{"compound": "ordered Rb2Na0.5Li0.5BP2", "space_group": "No. 8", "method": "DFT-HSE06", "calculated smallest direct gap [eV]": 2.534, "median energy of the optical transitions [eV]": 5.136}
{"compound": "Cu1 N3", "space_group": "No. 141", "system": "under 4 GPa", "method": "DFT-HSE06", "calculated smallest direct gap [eV]": 1.898, "experiment": "Cu1 N3 (I41/a) at ambient pressure: band gap 4.17 eV"}
{"compound": "SiH4", "space_group": "C2/c", "system": "at 8 GPa", "method": "PBEsol+D3(BJ)", "calculated smallest direct gap [eV]": 4.295}
{"compound": "Ba1 H6 Mg1 Sr1", "space_group": "No. 156", "method": "HSEsol", "calculated smallest direct gap [eV]": 3.826}
{"compound": "Ag1 C1 N1", "space_group": "No. 160", "method": "evGW0@r2SCAN", "calculated smallest direct gap [eV]": 6.548}
{"compound": "h-BN", "space_group": "No. 194", "system": "uniaxially strained by -1.2% along [1-100]", "method": "GW (G0W0@PBE)", "calculated smallest direct gap [eV]": 5.171, "experiment": "BN (hexagonal (h-BN), P63/mmc): smallest direct gap 6.4 eV (film, 300 K, photocurrent spectroscopy)"}
{"compound": "H1 Li1 Se1 Zn1", "space_group": "No. 166", "method": "DFT-PBEsol", "calculated smallest direct gap [eV]": 2.139}
{"compound": "Ga1 Li1 Se4 Zn2", "space_group": "No. 38", "method": "DFT-HSE06", "calculated smallest direct gap [eV]": 1.201, "median energy of the optical transitions [eV]": 6.447}
{"compound": "ordered Hg0.5Zn0.5S0.75Te0.25", "space_group": "No. 160", "method": "PBE0", "calculated smallest direct gap [eV]": 0.390}
{"compound": "β-MoSi2", "space_group": "No. 180", "system": "uniaxial [11-20] strain of -1.5%, laterally clamped", "method": "DFT-PBEsol", "remark": "doubtful: the gap is so narrow that the bands may be crossed or inverted", "calculated smallest direct gap [eV]": 0.540}
{"compound": "H3 Y1", "space_group": "No. 59", "method": "DD-r2SCANH", "calculated smallest direct gap [eV]": 1.937, "experiment": "H3 Y1 (hexagonal, P-3c1): optical gap 2.63 eV"}
{"compound": "tetragonal urea (CH4N2O)", "method": "HISS", "calculated smallest direct gap [eV]": 7.485, "hole mass (harmonic mean over directions) [m_e]": 4.562, "experiment": "optical gap 6.18 eV (optical data)"}
{"compound": "C1 O2", "space_group": "No. 64", "system": "under 0.5 GPa", "method": "HSE06+D3", "calculated smallest direct gap [eV]": 8.866, "shear modulus (Hill average) [GPa]": 5.45, "Young's modulus (Hill average) [GPa]": 14.04, "Poisson's ratio (Hill average)": 0.289, "experiment": "C1 O2 (Pa-3) at ambient pressure: Poisson's ratio 0.26 (80 K); C1 O2 (solid, Pa-3) at ambient pressure: Young's modulus 13.12 GPa (80 K)"}
{"compound": "C7H6ClNO2", "space_group": "No. 2", "system": "under 6 GPa", "method": "HSE06+D3", "calculated smallest direct gap [eV]": 4.281, "hole mass (harmonic mean over directions) [m_e]": 2.982}
{"compound": "gamma-TeO2", "space_group": "P212121", "system": "+4.5% shear strain between [010] and [100]", "method": "GLLB-SC", "calculated smallest direct gap [eV]": 5.231, "experiment": "unstrained TeO2 (alpha-TeO2 (paratellurite), P41212): smallest direct gap 3.79 eV (powder, diffuse reflectance spectroscopy)"}
{"compound": "C44H34N2S6", "space_group": "No. 2", "method": "r2SCANh", "calculated smallest direct gap [eV]": 0.366}